Computed values

Calculations on D0a NbNi3 (+1.5% biaxial strain in the (001) plane, other dimensions held) with GGA-PBEsol yield an electronic density of states near the Fermi level (within about 0.2 eV) of 0.668 states/eV per atom, a total energy per atom referenced to zero strain of 7.957 meV/atom and an average in-plane stress (tensile positive) of 7.378 GPa.

Calculations on Sc2InGaSe6 [P-6m2] with MACE-MPA-0 (machine-learned potential) yield a Voigt–Reuss–Hill shear modulus of 12.87 GPa, a Hill-averaged Young's modulus of 35.81 GPa, an elastic stiffness c11 of 73.97 GPa, an elastic stiffness c12 of 61.83 GPa, an elastic stiffness c13 of 40.24 GPa and an elastic stiffness c33 of 69.58 GPa.

With MACE-MPA-0 (machine-learned potential), we obtain for LaGaO3 [Pm-3m] a minimum optical phonon frequency ω_min at the Γ point (imaginary modes negative) of 36.78 cm⁻¹.

Calculations on TaTi2PdSi4 [Pmmm] (at 20 GPa) with LDA yield a theoretical band gap of 0.00 eV.

With MACE-MPA-0 (machine-learned potential), we obtain for AuCo2AlO4 [C2/m] (remark: doubtful: it relaxed to a cell whose proportions differ from the given one's by over 8%) a Voigt–Reuss–Hill shear modulus of 39.58 GPa, a Hill-averaged Young's modulus of 103.5 GPa, a ν_VRH of 0.307, an aggregate compressional wave velocity V_P of 4.509 km s⁻¹, a polycrystalline shear wave velocity of 2.377 km s⁻¹ and a Θ_D (elastic) of 345.4 K.

With MS2, we obtain for Li6NBr3 [Fm-3m] a theoretical minimum vertical band gap of 2.772 eV.

Calculations on CuAlTe2 [P3m1] (+0.5% biaxial strain in the (0001) plane) with LDA yield a theoretical band gap of 0.00 eV. As measured, unstrained CuAlTe2 (I-42d) has a band gap of 2.06 eV.

Calculations on V6GaSi [Pm-3] with MACE-MPA-0 (machine-learned potential) yield a volume of 13.1 Å³ per atom.

Calculations on cubic Pb2LuNbO6 with GGA-PBEsol yield a volume of 14.1 Å³ per atom.

With HSE06@PBE, we obtain for ordered In0.5Ga0.25Al0.25N [Cm] (+2% uniaxial strain along [100]) a theoretical band gap of 1.66 eV.

Calculations on CoFe [R-3m] with PET-OMat-S (machine-learned potential) yield an E − E(Cmmm) of 72.59 meV/atom.

With MACE-MPA-0 (machine-learned potential), we obtain for cubic strontium titanium trioxide (at 3 GPa) a B_0 of 186 GPa. As measured, SrTiO3 (cubic perovskite, Pm-3m) at ambient pressure has a bulk modulus of 177 GPa (resonant ultrasound spectroscopy).

With PBE+U, we obtain for Sr3Cr2WO9 [P63/mmc] a formation energy per atom of -2.79 eV per atom.

With GGA-PBEsol, we obtain for Sc2GeSiO7 [Cm] (+1.6% biaxial strain in the (001) plane, other dimensions held) an average nearest-neighbor distance of 1.764 Å, a minimum first-shell distance around Si of 1.618 Å and a maximum distance from Si to its first-shell neighbors of 1.668 Å.

Calculations on Ca2PbSnF8 [P4mm] with PET-MAD-S 1.6+D3(BJ) (machine-learned potential) (remark: without LO-TO splitting) yield a highest Γ-point phonon frequency of 500 cm⁻¹.

With PET-OMAD-S (machine-learned potential), we obtain for TiCr3Al2C2 [P3m1] (+1.12% shear strain between [1-100] and [11-20]) a total energy per atom referenced to zero strain of 0.463 meV/atom and a shear stress of 1.157 GPa.